Computed values

| Formula | Space group | Case | Theory | Remark | Volume per atom [Å^3/atom] | measured |
|---|---|---|---|---|---|---|
| tetragonal CuLaOSe | P4/nmm | - | r2SCAN meta-GGA | - | 18.1 | volume = 18.19 Å³/atom (diffraction) |
| TiMoSe2O2 | P-6m2 | - | PBE+D3(BJ) | - | 15.0 | - |
| cubic Ga4As3N | P-43m | - | SCAN | - | 19.4 | - |
| GaAlInP3 | P1 | - | GGA-PBEsol | - | 21.9 | - |
| CuPt-ordered GaInSb2 | - | - | r2SCAN meta-GGA | - | 32.1 | - |
| tetragonal Zn2PbPSb | P4mm | - | DFT-LDA | - | 23.5 | - |
| tetragonal rhenium molybdenum oxide ReMoO6 | P4/mmm | +2% biaxial strain in the (001) plane | GGA-PBEsol | - | 14.0 | - |
| trigonal gallium aluminum phosphide GaAlP2 | P3m1 | at 20 GPa | GFN1-xTB (tight binding) | - | 18.3 | - |
| cubic SnP | - | +3% uniaxial strain along [001] | PET-MAD-S 1.6 (machine-learned potential) | - | 21.8 | - |
| orthorhombic NbMo5IrPt intermetallic | Pmm2 | - | vdW-DF-cx | - | 15.6 | - |
| rutile GeO2 | P42/mnm | - | r2SCAN meta-GGA | - | 9.3 | volume = 9.21 Å³/atom (diffraction) |
| cubic GeSe | - | - | GGA-PBEsol | - | 21.5 | GeSe (Pnma): volume = 22.57 Å³/atom (diffraction) |
| orthorhombic SiO2 | Ama2 | - | BKS (force field) | doubtful | 16.9 | SiO2 (P3221): volume = 12.56 Å³/atom (diffraction) |
| rhombohedral cadmium mercury telluride Cd2Hg5Te7 | R3m | - | GGA-PBEsol | - | 34.5 | - |
| monoclinic hafnium zirconium niobium oxide HfZrNb2O8 | P2/m | -1.6% uniaxial strain along [001] | GGA-PBE | - | 10.7 | - |
| monoclinic lithium scandium tantalum sulfide Li2ScTaS4 | P2/m | -1.5% uniaxial strain along [010] | PET-MAD-S 1.6 (machine-learned potential) | - | 16.7 | - |
| Mg4HfTiSe8 | P2221 | - | MS2 | - | 24.0 | - |
| FeSi-type RuSi | - | - | MACE-MPA-0 (machine-learned potential) | - | 13.2 | - |
| hexagonal Tb3Eu2In3 intermetallic | P63/mcm | - | PBE+U | - | 31.1 | - |
| orthorhombic HfSnSi2O8 | Pmmm | - | SevenNet-0 (machine-learned potential) | - | 10.5 | - |
| tetragonal CaTiO3 | I4/mcm | - | rigid-ion Morse (force field) | - | 11.3 | volume = 11.76 Å³/atom (298 K, diffraction) |
| rhombohedral Ga3InP2Sb2 | R3m | - | GGA-PBE | - | 26.7 | - |
| hexagonal indium gallium aluminum oxide In2GaAlO6 | P-6m2 | +2% biaxial strain in the (0001) plane | GGA-PBE | - | 11.9 | - |
| trigonal mercury cadmium sulfide HgCdS2 | P3m1 | - | PET-OMat-S (machine-learned potential) | - | 26.6 | - |